Calculated properties

RPBE gives B2 NiSi (Pm-3m) (remark: doubtful: it includes the strain energy of another functional's geometry) a total energy with respect to the Pnma structure of 196.2 meV atom⁻¹.

PBEsol gives Ba1 O6 Sr1 Zr2 (Pmm2, no. 25) (-1.5% [010] uniaxial strain) a lattice parameter a of 4.167 Å, a cell parameter along the b axis of 8.181 Å, a lattice parameter c of 4.192 Å, a ρ of 5.849 g cm⁻³, an avg. NN distance rNN of 2.198 Å and a min. Sr–1NN distance of 2.692 Å.

rigid-ion Morse (force field) predicts that ZrSiO4 (Pmn21) has an atomic volume of 10.6 Å³/atom. When ZrSiO4 (I41/amd) is measured, the volume is 10.94 Å³/atom (diffraction).

PBE gives Al3P2Sb (P3m1) (remark: without LO-TO splitting) a highest-frequency Γ mode without LO–TO splitting of 424 cm⁻¹.

CHGNet 0.3.0 (machine-learned potential) gives Mg3 Se1 Te2 (Imm2, no. 44) (under biaxial strain of +1.5% in the (010) plane) (remark: without LO-TO splitting) a highest-frequency Γ mode without LO–TO splitting of 237 cm⁻¹.

PET-OMat-S (machine-learned potential) predicts that ordered Si0.5Ge2.5N4 (Pm, no. 6) ((001) biaxial strain, ε∥ = +3%, ε⊥ = 0) has a strain energy of 27.90 meV atom⁻¹ and a mean in-plane normal stress in the tension-positive convention of 11.39 GPa.

r2SCAN gives Sr3HfZr2O9 (P4/mmm) a lattice parameter a of 4.135 Å, a lattice parameter c of 12.41 Å, a ρ of 6.009 g cm⁻³ and an avg. NN distance rNN of 2.233 Å.

MACE-MPA-0 (machine-learned potential) gives Mo1 Ni1 Ti2 (P4/mmm, no. 123) an atomic volume of 14.8 Å³/atom.

PBEsol gives a freestanding sheet of Mo1 S2 a reciprocal of the direction-averaged inverse hole effective mass of 0.562 m₀.

r2SCAN predicts that rock-salt TiC (Fm-3m) (remark: without LO-TO splitting) has a highest-frequency Γ mode without LO–TO splitting of 510 cm⁻¹.

HSE06 predicts that Ba2 Li1 O4 Sc1 (P4/mmm, no. 123) (under biaxial strain of +1% in the (001) plane) has a computed direct band gap of 3.166 eV.

r2SCAN predicts that a freestanding sheet of Ga1 Te1 has a min. optical phonon freq. at Γ (imag. as negative) of 46.77 cm⁻¹.

PBE predicts that Br6 Cs2 Mg1 Pb1 (Pmm2, no. 25) has an electron effective mass m* of 0.27 m₀.

SCAN predicts that Nd2CuO4-type La2PdO4 (remark: doubtful) has an average DOS within approximately ±0.2 eV of the Fermi level of 0.227 states/eV per atom.

PBE predicts that HfWO5 (Pmn21) (-2% biaxial strain in the (010) plane) has a maximum first-shell Hf–neighbour separation r_max of 2.051 Å and an out-of-plane strain ε⊥ for the (010) orientation of 0.987 %.

PBE+U gives Mg2 Mn1 Mo1 O6 (P21/c, no. 14) an atomic volume of 10.9 Å³/atom.